[DFT-PBEsol] Cs2Sb2STe2Se [No. 1]: volume per atom = 40.6 Å³/atom
[MACE-MPA-0 (machine-learned potential)] fcc palladium, uniaxial strain ∥ [110]: +2.4%: volume per atom = 15.6 Å³/atom [experimental value: unstrained Pd (Fm-3m): volume 14.71 Å³/atom (diffraction)]
[DFT-r2SCAN] YHOSe [No. 11], biaxially strained by -4.5% in the (001) plane: volume per atom = 15.9 Å³/atom
[DFT-PBEsol] ZnSnSb2 [I-42d]: volume per atom = 31.0 Å³/atom
[vdW-DF3-opt1] Hf3S5Te [No. 156]: volume per atom = 22.9 Å³/atom
[DFT-HSE06] HfTa2N [No. 129], under 4 GPa: volume per atom = 14.9 Å³/atom
[DFT-r2SCAN] zinc-blende beryllium monosulfide, uniaxial strain ∥ [001]: +1%: volume per atom = 14.5 Å³/atom
[r2SCAN+rVV10] Ni4SeO3 [I-42m]: volume per atom = 11.5 Å³/atom
[DFT-r2SCAN] Ga2Al3PAs4 [No. 160]: volume per atom = 22.3 Å³/atom
[SCAN+rVV10] Au2CuPS4 [No. 82]: volume per atom = 19.0 Å³/atom
[TPSSh] Ca4BiTe2I [No. 139]: volume per atom = 33.6 Å³/atom
[EAM (force field)] AuAg [No. 164]: volume per atom = 17.0 Å³/atom
[PET-MAD-S 1.6+D3(BJ) (machine-learned potential)] LiNbIrIn [F-43m]: volume per atom = 15.6 Å³/atom
[DFT-PBEsol] half-Heusler MgCuSb [F-43m]: volume per atom = 19.5 Å³/atom [experimental value: volume 19.55 Å³/atom (diffraction)]
[DFT-r2SCAN] In2Ga2As3Sb [No. 35]: volume per atom = 27.1 Å³/atom
[vdW-DF-cx] RbPbIrH6 [No. 216]: volume per atom = 13.4 Å³/atom